Computed values

[vdW-DF2] CaMoAsO6 (No. 149): N(E) within ~0.2 eV of E_F = 0.437 states/eV per atom, largest local magnetic moment (spin contribution) = 0.000 Bohr magnetons
[HISS] Zr2TaNbGe2 (No. 71), -1.5% biaxial strain in the (001) plane: N(E) within ~0.2 eV of E_F = 0.312 states/eV per atom, elastic strain energy = 9.696 meV per atom, ⟨σ_∥⟩ (tension positive) = -5.723 GPa
[DFT-LDA] CaZn2Al2 (No. 123): N(E) within ~0.2 eV of E_F = 0.285 states/eV per atom
[r2SCAN+rVV10] ScTiFe4 (No. 216) (remark: doubtful): N(E) within ~0.2 eV of E_F = 0.392 states/eV per atom, DOS spin polarization near E_F = -15.86 %, largest local magnetic moment (spin contribution) = 2.517 Bohr magnetons
[r2SCAN meta-GGA] TiNbCN (No. 119): N(E) within ~0.2 eV of E_F = 0.358 states/eV per atom
[GFN1-xTB (tight binding)] Ge6SiC (R3m): N(E) within ~0.2 eV of E_F = 0.128 states/eV per atom
[HSE06 hybrid DFT] MgSnCu4 (F-43m): N(E) within ~0.2 eV of E_F = 0.123 states/eV per atom
[r2SCAN meta-GGA] TiRhCo2 (No. 139), at 4.5 GPa: N(E) within ~0.2 eV of E_F = 1.031 states/eV per atom, Fermi-surface average of v_F = 2.430 10⁵ m/s
[DFT-LDA] AlZrZnSn (Pmmm): N(E) within ~0.2 eV of E_F = 0.472 states/eV per atom, Fermi-surface average of v_F = 5.895 10⁵ m/s
[AM05] Y2Sc2Ge2N (No. 139): N(E) within ~0.2 eV of E_F = 0.795 states/eV per atom
[optB86b-vdW] ZnGePAs (No. 160): N(E) within ~0.2 eV of E_F = 0.080 states/eV per atom
[DFT (PBEsol)] CuSnBiTe (No. 160): N(E) within ~0.2 eV of E_F = 0.148 states/eV per atom, G_VRH = 16.90 GPa, Young's modulus E in the Hill approximation = 45.25 GPa, single-crystal elastic constant C11 = 76.69 GPa, single-crystal elastic constant C12 = 36.85 GPa, single-crystal elastic constant C13 = 27.77 GPa
[WC] MgNi2In (No. 194) (remark: doubtful): N(E) within ~0.2 eV of E_F = 0.611 states/eV per atom
[r2SCAN meta-GGA] TiBiS2 (No. 187): N(E) within ~0.2 eV of E_F = 0.279 states/eV per atom, Fermi-surface average of v_F = 7.151 10⁵ m/s, DOS spin polarization near E_F = 3.81 %, largest local magnetic moment (spin contribution) = 0.696 Bohr magnetons
[AM05] NbMo4Si (No. 38), -1% uniaxial strain along [001]: N(E) within ~0.2 eV of E_F = 0.825 states/eV per atom
[optB86b-vdW] Mn2OsSi (Pmmm) (remark: doubtful): N(E) within ~0.2 eV of E_F = 0.594 states/eV per atom, Fermi-surface average of v_F = 2.520 10⁵ m/s, DOS spin polarization near E_F = 77.19 %, largest local magnetic moment (spin contribution) = 2.618 Bohr magnetons
[DFT-LDA] Ti2W (No. 139): N(E) within ~0.2 eV of E_F = 1.645 states/eV per atom, Fermi-surface average of v_F = 2.781 10⁵ m/s
[HSE06 hybrid DFT] Rh2PdZn3 (No. 123): N(E) within ~0.2 eV of E_F = 0.290 states/eV per atom, G_VRH = 74.51 GPa, Young's modulus E in the Hill approximation = 195.0 GPa, single-crystal elastic constant C11 = 238.0 GPa, single-crystal elastic constant C12 = 137.8 GPa, single-crystal elastic constant C13 = 135.2 GPa
[DFT (PBEsol)] In2AsAlSb4 (Pm): N(E) within ~0.2 eV of E_F = 0.089 states/eV per atom
[AM05+SOC] B19 TiAu martensite, -2% biaxial strain in the (100) plane: N(E) within ~0.2 eV of E_F = 1.118 states/eV per atom, largest local magnetic moment (spin contribution) = 0.370 Bohr magnetons, magnitude of the largest atomic orbital magnetic moment = 0.004 Bohr magnetons; vs measured: unstrained TiAu (orthorhombic Pmma): ordered moment = 0.15 μB (for Ti, neutron diffraction)
[DFT (PBEsol)] ZrNi2P2 (No. 139), +1% biaxial strain in the (100) plane, other dimensions held: N(E) within ~0.2 eV of E_F = 0.412 states/eV per atom, elastic strain energy = 3.568 meV per atom, ⟨σ_∥⟩ (tension positive) = 4.208 GPa
[DFT (PBEsol)] Zr4WCr (No. 123), on the lattice of Ta4WCr: N(E) within ~0.2 eV of E_F = 1.305 states/eV per atom, DOS spin polarization near E_F = -3.50 %, largest local magnetic moment (spin contribution) = 0.572 Bohr magnetons
[OFR2] WN (Pm-3m), -1% biaxial strain in the (001) plane: N(E) within ~0.2 eV of E_F = 0.278 states/eV per atom, elastic strain energy = 7.099 meV per atom, ⟨σ_∥⟩ (tension positive) = -9.774 GPa
[HSE06+D3(BJ)] TiTe2 (No. 186), +4.5% biaxial strain in the (0001) plane: N(E) within ~0.2 eV of E_F = 0.337 states/eV per atom, elastic strain energy = 27.96 meV per atom, ⟨σ_∥⟩ (tension positive) = 4.045 GPa
[OFR2] TaRhCo4 (No. 216): N(E) within ~0.2 eV of E_F = 1.404 states/eV per atom, DOS spin polarization near E_F = -67.44 %, largest local magnetic moment (spin contribution) = 1.526 Bohr magnetons
[r2SCAN meta-GGA] VCr2 (No. 227): N(E) within ~0.2 eV of E_F = 1.208 states/eV per atom
[DFT (PBEsol)] La2NiAs2 (No. 139): N(E) within ~0.2 eV of E_F = 0.333 states/eV per atom, single-crystal elastic constant C11 = 121.0 GPa, single-crystal elastic constant C12 = 67.38 GPa, single-crystal elastic constant C13 = -0.63 GPa, single-crystal elastic constant C33 = 138.0 GPa, single-crystal elastic constant C44 = -14.43 GPa
[DFT (PBEsol)] RhPt3 (No. 221): N(E) within ~0.2 eV of E_F = 1.765 states/eV per atom, Fermi-surface average of v_F = 3.561 10⁵ m/s, Drude plasma energy ħω_p averaged over directions = 8.362 eV, product of resistivity and electron mean free path, averaged over directions = 3.479 10⁻¹⁶ Ω m²
[DFT-LDA] CuSnO2 (No. 194): N(E) within ~0.2 eV of E_F = 0.956 states/eV per atom, largest local magnetic moment (spin contribution) = 0.001 Bohr magnetons
[r2SCAN meta-GGA] V3Hg (No. 223): N(E) within ~0.2 eV of E_F = 0.883 states/eV per atom, DOS spin polarization near E_F = -13.78 %, largest local magnetic moment (spin contribution) = 0.754 Bohr magnetons
[HSE06 hybrid DFT] Ga2SbN2As (No. 156), on the lattice of Ga2AlN2As: N(E) within ~0.2 eV of E_F = 0.247 states/eV per atom
[r2SCAN-L] Cu3Si (No. 47): N(E) within ~0.2 eV of E_F = 0.314 states/eV per atom, Fermi-surface average of v_F = 8.259 10⁵ m/s